GGA-PBEsol run on rhombohedral IrCo3Sb4Te4 (space group R3, No. 146) finished: S-wave velocity of the polycrystalline material = 2.913 km s⁻¹, elastic-constant Debye temperature TD = 352.5 K
SevenNet-0+D3(BJ) (machine-learned potential) run on KRbTiF4Cl2 (space group Cm) finished: S-wave velocity of the polycrystalline material = 1.759 km s⁻¹, elastic-constant Debye temperature TD = 215.3 K
GGA-PBEsol run on monoclinic ordered Sr0.5Ca0.5S2 (space group P2/c, No. 13) finished: S-wave velocity of the polycrystalline material = 2.502 km s⁻¹, elastic-constant Debye temperature TD = 290.4 K
GGA-PBEsol run on wurtzite indium bismuthide finished: S-wave velocity of the polycrystalline material = 1.420 km s⁻¹, elastic-constant Debye temperature TD = 141.0 K; vs experiment: InBi (P4/nmm): Debye temperature 120 K (single crystal, calorimetric, adiabatic heat-pulse calorimetry)
GGA-PBEsol run on tetragonal GaNi8 (space group I4/mmm, No. 139) finished: S-wave velocity of the polycrystalline material = 3.181 km s⁻¹, elastic-constant Debye temperature TD = 481.9 K
vdW-DF-cx run on orthorhombic ordered K0.5Rb0.5NaCdTe2 (space group C222, No. 21) finished: S-wave velocity of the polycrystalline material = 1.446 km s⁻¹, elastic-constant Debye temperature TD = 148.9 K
SevenNet-0+D3(BJ) (machine-learned potential) run on orthorhombic CaSr5GeO8 (space group Immm, No. 71) finished: S-wave velocity of the polycrystalline material = 3.433 km s⁻¹, elastic-constant Debye temperature TD = 448.4 K
GGA-PBEsol run on monoclinic magnesium titanate (MgTiO3) (space group C2/m, No. 12) finished: S-wave velocity of the polycrystalline material = 4.043 km s⁻¹, elastic-constant Debye temperature TD = 596.1 K; vs experiment: MgTiO3 (R-3): Debye temperature 687 K (from elastic constants, from the density and sound velocities measured by Liebermann); MgTiO3 (ilmenite structure, R-3): transverse speed of sound 4.49 km/s (polycrystal)
r2SCAN meta-GGA run on tetragonal Gd2AsO2 (space group I4/mmm, No. 139) finished: S-wave velocity of the polycrystalline material = 2.036 km s⁻¹, elastic-constant Debye temperature TD = 255.6 K
GGA-PBEsol run on Ga2TaSbO8 (space group Cmmm) finished: S-wave velocity of the polycrystalline material = 3.722 km s⁻¹, elastic-constant Debye temperature TD = 557.8 K
GGA-PBEsol run on tetragonal Tl2SBr2Cl4 (space group I4/mmm, No. 139) finished: S-wave velocity of the polycrystalline material = 1.370 km s⁻¹, elastic-constant Debye temperature TD = 153.6 K
PET-OMat-S (machine-learned potential) run on MgZnGa4O8 (space group F-43m) finished: S-wave velocity of the polycrystalline material = 3.752 km s⁻¹, elastic-constant Debye temperature TD = 563.7 K
GGA-PBEsol run on Ca2Zn2SeTe3 (space group Cm) finished: S-wave velocity of the polycrystalline material = 1.792 km s⁻¹, elastic-constant Debye temperature TD = 194.9 K
SevenNet-0 (machine-learned potential) run on monoclinic Cd6TeS4Se (space group Cm, No. 8) finished: S-wave velocity of the polycrystalline material = 1.603 km s⁻¹, elastic-constant Debye temperature TD = 176.7 K
SevenNet-l3i5 (machine-learned potential) run on Cd8S2Te3Se3 (space group P1) finished: S-wave velocity of the polycrystalline material = 1.559 km s⁻¹, elastic-constant Debye temperature TD = 166.1 K
MACE-MPA-0 (machine-learned potential) run on monoclinic InAl2MgSr2 (space group Cm, No. 8) finished: S-wave velocity of the polycrystalline material = 2.423 km s⁻¹, elastic-constant Debye temperature TD = 264.2 K
SevenNet-l3i5+D3(BJ) (machine-learned potential) run on monoclinic ZnBeTeS (space group Pm, No. 6) finished: S-wave velocity of the polycrystalline material = 2.408 km s⁻¹, elastic-constant Debye temperature TD = 292.3 K
GGA-PBEsol run on tetragonal NiPd5 (space group P4/mmm, No. 123) finished: S-wave velocity of the polycrystalline material = 2.411 km s⁻¹, elastic-constant Debye temperature TD = 335.4 K
PET-MAD-S 1.6 (machine-learned potential) run on Cd4Zn2Se2TeS3 (space group P1) finished: S-wave velocity of the polycrystalline material = 1.920 km s⁻¹, elastic-constant Debye temperature TD = 217.4 K
DFT-LDA run on monoclinic AgNaO2 (space group C2/c, No. 15) finished: S-wave velocity of the polycrystalline material = 1.962 km s⁻¹, elastic-constant Debye temperature TD = 272.2 K
r2SCAN meta-GGA run on monoclinic Au4Nb (space group C2/m, No. 12) finished: S-wave velocity of the polycrystalline material = 1.196 km s⁻¹, elastic-constant Debye temperature TD = 156.2 K
GGA-PBEsol run on monoclinic Cd4Se3O (space group Cm, No. 8) finished: S-wave velocity of the polycrystalline material = 1.389 km s⁻¹, elastic-constant Debye temperature TD = 160.5 K
GGA-PBEsol run on monoclinic TlCaSbI4Br2 (space group C2, No. 5) finished: S-wave velocity of the polycrystalline material = 0.996 km s⁻¹, elastic-constant Debye temperature TD = 97.09 K
GGA-PBEsol run on monoclinic Pb2SrRb2Se4 (space group C2/m, No. 12) finished: S-wave velocity of the polycrystalline material = 1.303 km s⁻¹, elastic-constant Debye temperature TD = 134.2 K
DFT-LDA run on monoclinic VCu2LiSe3S (space group Cm, No. 8) finished: S-wave velocity of the polycrystalline material = 1.634 km s⁻¹, elastic-constant Debye temperature TD = 197.0 K
Stillinger-Weber (force field) run on monoclinic Zn5CdSTe2Se3 (space group Cm, No. 8) finished: S-wave velocity of the polycrystalline material = 2.434 km s⁻¹, elastic-constant Debye temperature TD = 277.2 K
HSE06 hybrid DFT run on WRh2Cu (space group Pmmm) finished: S-wave velocity of the polycrystalline material = 2.989 km s⁻¹, elastic-constant Debye temperature TD = 416.2 K
GGA-PBEsol run on monoclinic Cu2BeGeSe3S (space group Cm, No. 8) finished: S-wave velocity of the polycrystalline material = 2.571 km s⁻¹, elastic-constant Debye temperature TD = 320.0 K
PET-OMat-S (machine-learned potential) run on trigonal Pb5SnTe6 (space group P-31m, No. 162) finished: S-wave velocity of the polycrystalline material = 1.527 km s⁻¹, elastic-constant Debye temperature TD = 154.2 K
PET-MAD-S 1.6 (machine-learned potential) run on orthorhombic Ag6ScY3 (space group Amm2, No. 38) finished: S-wave velocity of the polycrystalline material = 1.967 km s⁻¹, elastic-constant Debye temperature TD = 235.4 K
MACE-MPA-0 (machine-learned potential) run on tetragonal Co3MnRh2Ti6 (space group I4mm, No. 107) finished: S-wave velocity of the polycrystalline material = 2.593 km s⁻¹, elastic-constant Debye temperature TD = 363.4 K
SevenNet-l3i5 (machine-learned potential) run on cubic BiRh4Mn4Sb3 (space group P-43m, No. 215) finished: S-wave velocity of the polycrystalline material = 1.712 km s⁻¹, elastic-constant Debye temperature TD = 214.1 K